Relaxed structures from a DFT study of Pd on Si's site in Si2ON2 (Cmc21)

They can include metastable forms and reference structures, such as a clean host or a free molecule. Learned potentials proposed many of the starting structures, and made any amorphous part.

A periodic cell (N32O16PdSi31, charge +2), relaxed in DD-RSH-CAM with forces of up to 0.19 eV/Å left:
80
Lattice="8.8846 -5.5009 0 -8.8846 -5.5009 0 0 -5.5009 -9.712" pbc="T T T"
Si -2.952 -12.872 -9.687
Si -1.552 -10.195 -9.689
Si -2.814 -7.452 -9.707
O 4.465 -12.75 -9.611
Si 7.12 -10.114 -9.584
O -4.539 -12.504 -9.534
O 0.029 -9.952 -9.481
O -0.311 -15.153 -9.01
N 1.981 -11.739 -8.977
N 2.498 -8.991 -8.981
N 1.822 -6.324 -9.006
N 2.456 -14.405 -8.95
N -2.013 -11.666 -8.919
N 6.817 -11.658 -8.905
N -2.412 -8.922 -8.927
N 6.153 -8.887 -8.912
Si 1.556 -11.861 -7.305
Si -1.584 -11.824 -7.264
Si -2.833 -9.079 -7.272
Si 2.847 -9.102 -7.289
Si -1.648 -6.301 -7.257
O -4.429 -9.397 -7.168
Si -5.991 -9.121 -7.235
Si 5.948 -9.035 -7.215
Si 1.495 -6.359 -7.24
O -0.008 -12.122 -7.103
O -0.062 -6.604 -7.096
O 4.39 -9.324 -6.947
N 2.464 -13.124 -6.558
N -6.906 -10.376 -6.554
N 1.953 -10.363 -6.561
N 2.432 -7.596 -6.551
N -2.475 -13.054 -6.476
N -1.956 -10.324 -6.485
N 6.849 -10.314 -6.496
N -2.494 -7.584 -6.495
Si 1.585 -10.214 -4.898
Si -6.004 -7.495 -4.9
Si 2.902 -7.446 -4.902
Si -1.585 -4.677 -4.852
Si 1.562 -4.731 -4.879
Si -1.545 -10.154 -4.827
Si -2.867 -7.432 -4.831
Si 6.055 -7.395 -4.809
O 0.004 -4.455 -4.683
O 0.038 -9.893 -4.621
O -4.454 -7.205 -4.642
O 4.461 -7.153 -4.629
N 1.949 -11.753 -4.177
N 2.546 -8.975 -4.159
N -6.406 -8.991 -4.135
N 6.495 -8.885 -4.069
N -2.011 -6.155 -4.071
N 1.964 -6.23 -4.128
N -1.93 -11.641 -4.029
N -2.431 -8.906 -4.048
Si 3.048 -9.034 -2.545
Si -7.24 -6.429 -2.534
Si 1.535 -6.384 -2.48
Si 2.886 -3.675 -2.483
Si -2.863 -9.045 -2.396
Si -1.593 -6.325 -2.417
Si 7.356 -6.231 -2.365
Si -2.721 -3.532 -2.412
O -4.434 -9.382 -2.225
O 4.573 -9.253 -2.204
O -0.022 -6.667 -2.238
O 0.104 -11.786 -2.097
N 2.328 -10.466 -1.805
N -6.446 -7.679 -1.714
N 2.431 -7.665 -1.713
N 1.984 -4.909 -1.695
N -1.965 -10.266 -1.577
N 6.577 -7.559 -1.626
N -2.525 -7.54 -1.63
N -1.914 -4.821 -1.644
Pd 1.193 -10.159 -0.273
Si 2.905 -7.393 -0.088
Si 2.874 -2.043 -0.072
Si 1.575 -4.743 -0.035
